Task: estimate the PBE result for NaLiCaI4 in P2/m, #10.
Answer: calculated minimum direct energy gap 3.78 eV

Q: What does r²SCAN give for KAg3S2 in C2/m, #12?
A: The calculated minimum direct energy gap is 0.64 eV.

Task: estimate the HSE06 result for BeZnPoTe in Pmn2_1, #31.
Answer: calculated minimum direct energy gap 1.95 eV

Q: What does r²SCAN give for hexagonal Li2O2 in P63/mmc?
A: The calculated minimum direct energy gap is 2.83 eV.
In the lab, it shows an optical gap of 3.0 eV (powder, 295 K, UV/Vis diffuse reflectance).